Computed values

crystal  space group  system  theory  remark  result  lab value
Hf₄ZrS₁₀  P3̄m1  indium at the hafnium position (site 2 of 2), substitution level 1/12  LDA  -  computed widest gap in the density of states around E_F 0.493 eV; computed occupied-unoccupied gap 0.000 eV  -
HfZr₃S₆Se₂  Cm  bismuth at the selenium position (site 1 of 2), x_Bi = 12.5%  r²SCAN0  doubtful  computed widest gap in the density of states around E_F 1.142 eV; computed occupied-unoccupied gap 1.142 eV; total magnetization of the cell 1 μ_B  -
rhombohedral KNbO₃  -  vanadium at the niobium position, x_V = 14.3%  HSE06  -  computed widest gap in the density of states around E_F 3.854 eV; computed occupied-unoccupied gap 3.854 eV  -
Ba₂TaN₃  C2/c  arsenic at the nitrogen position (site 1 of 4), substitution level 1/12  PBEsol  -  computed widest gap in the density of states around E_F 1.575 eV; computed occupied-unoccupied gap 1.575 eV  -
high-pressure Ama2 LiBH₄  -  neutral copper interstitial defect, simulation box of 48 atoms  HSE06  doubtful  computed widest gap in the density of states around E_F 2.981 eV; total magnetization of the cell 0.996 μ_B  -
GeSbF₅  P1  tin at the antimony position (site 2 of 2), substitution level 1/4  HSE06+D3(BJ)  -  computed widest gap in the density of states around E_F 2.704 eV; computed occupied-unoccupied gap 1.601 eV; total magnetization of the cell 1 μ_B; largest atomic spin magnetic moment 0.250 μ_B  -
AuCuSeS3  P21/m  -  HSE06  -  computed widest gap in the density of states around E_F 1.209 eV; computed occupied-unoccupied gap 1.209 eV  -
chalcopyrite CuAlS2  I-42d  Bi substituting for Cu, 1 in 8  HSE03  -  computed widest gap in the density of states around E_F 1.183 eV; computed occupied-unoccupied gap 1.183 eV  undoped CuAlS2 (I-42d): band gap 3.45 eV
BeZn₃O₄  Pmn2₁  indium at the zinc position (site 1 of 2), substitution level 1/12  r²SCAN+D4  -  computed widest gap in the density of states around E_F 1.860 eV; computed occupied-unoccupied gap 0.000 eV  -
Ga5As3Sb2  Cm  -  HSE06  -  computed widest gap in the density of states around E_F 0.632 eV; computed occupied-unoccupied gap 0.632 eV  GaAs0.6Sb0.4 (alloy, F-43m): band gap 0.95 eV (298 K, E0 transition; flash-evaporated films and bulk samples, optical measurement)
MgCd5ZnTe7  R3m  neutral Te vacancy (site 6 of 7), 42-atom cell  HSE12s  -  computed widest gap in the density of states around E_F 1.704 eV; computed occupied-unoccupied gap 1.704 eV  -
2H-AgAlO₂  -  boron at the aluminum position, substitution level 1/8  r2SCAN  -  computed widest gap in the density of states around E_F 1.637 eV; computed occupied-unoccupied gap 1.637 eV  AgAlO2 (Pna21): optical gap 2.8 eV (give or take 0.1, at an unstated temperature, by diffuse reflectance, on a powder)
AsS₂  P2₁  -  M06-2X  -  computed widest gap in the density of states around E_F 4.600 eV; computed occupied-unoccupied gap 4.600 eV  -
Ga5Al2As6Sb  Cm  -  HSE12  -  computed widest gap in the density of states around E_F 0.907 eV; computed occupied-unoccupied gap 0.907 eV  -
PtN₂O₂  R3̄m  -  LDA+U  -  computed widest gap in the density of states around E_F 1.546 eV; computed occupied-unoccupied gap 1.546 eV  -
LaAuSTe  Pbcm  As substituting for S, 1 in 8  r²SCAN+D3(BJ)  -  computed widest gap in the density of states around E_F 0.752 eV; computed occupied-unoccupied gap 0.000 eV  -
Sr₃CaO₄  Cmmm  phosphorus at the oxygen position (next to 2 Ca and 4 Sr), substitution level 1/16  r2SCAN  -  computed widest gap in the density of states around E_F 1.861 eV; computed occupied-unoccupied gap 0.520 eV  -
pyrite PtN₂  -  lutetium at the platinum position, substitution level 1/8  BEEF-vdW  -  computed widest gap in the density of states around E_F 0.328 eV; computed occupied-unoccupied gap 0.000 eV  -
Sn₂Ge₂STe₃  Pm  neutral missing tellurium atom (next to 1 Ge and 2 Sn), simulation box of 32 atoms  r²SCAN+rVV10  -  computed widest gap in the density of states around E_F 0.735 eV; computed occupied-unoccupied gap 0.735 eV  -
LiH₃NI  P2₁  neutral missing hydrogen atom (site 2 of 3), simulation box of 48 atoms  r²SCAN+D3(BJ)  -  computed widest gap in the density of states around E_F 2.811 eV; computed occupied-unoccupied gap 1.958 eV  -
GeBi₂Te₄  R3̄m  -  GW (G0W0@r²SCAN)  -  computed widest gap in the density of states around E_F 0.918 eV; computed occupied-unoccupied gap 0.918 eV  optical gap 0.23 eV (298 K)
Ba₂P₇I  P2₁/m  -  r2SCAN  -  computed widest gap in the density of states around E_F 1.992 eV; computed occupied-unoccupied gap 1.992 eV  -
Ti₄Pt₄Ge₃Si  R3m  copper at the platinum position (site 4 of 4), substitution level 1/12  r2SCAN  doubtful  computed widest gap in the density of states around E_F 0.826 eV  -
Ga₄PAs₂Sb  P4̄2m  nitrogen at the arsenic position, substitution level 1/8  HSE06  -  computed widest gap in the density of states around E_F 0.493 eV; computed occupied-unoccupied gap 0.493 eV  -
CaTeO₄  P2/c  scandium at the calcium position, substitution level 1/8  r²SCAN+D3(BJ)-ATM  -  computed widest gap in the density of states around E_F 2.489 eV; computed occupied-unoccupied gap 0.000 eV  -
AgPd₂AuO₄  P2/m  neutral silver on the palladium site (6-fold site), simulation box of 24 atoms  HSE06  -  computed widest gap in the density of states around E_F 0.240 eV; computed occupied-unoccupied gap 0.000 eV  -
Zn₇Se₆Te  Imm2  neutral missing selenium atom (site 3 of 3), simulation box of 28 atoms  HISS+SOC  -  computed widest gap in the density of states around E_F 2.224 eV; computed occupied-unoccupied gap 2.224 eV  -
CaMgSbI  -  ultrathin sheet  r2SCAN  -  computed widest gap in the density of states around E_F 1.905 eV; computed occupied-unoccupied gap 1.905 eV  -
orthorhombic Cd₂SnO₄  -  -  HSE03  -  computed widest gap in the density of states around E_F 1.867 eV; computed occupied-unoccupied gap 1.867 eV  -
Cd₄Zn₃S₆Se  R3m  neutral missing cadmium atom (site 2 of 4), simulation box of 42 atoms  PBEsol  -  computed widest gap in the density of states around E_F 0.849 eV; computed occupied-unoccupied gap 0.000 eV  -
Zn₂TiO₄  P4₃22  platinum at the zinc position (6-fold site), substitution level 1/8  HSE06  -  computed widest gap in the density of states around E_F 2.579 eV; computed occupied-unoccupied gap 2.579 eV  undoped Zn2TiO4 (cubic inverse spinel, Fd-3m): optical gap 3.56 eV (direct Tauc plot, phase assigned within multiphase powder, diffuse reflectance Tauc plot)
CsZnInCl₆  P312  neutral missing chlorine atom, simulation box of 27 atoms  LDA  -  computed widest gap in the density of states around E_F 1.895 eV; computed occupied-unoccupied gap 0.216 eV  -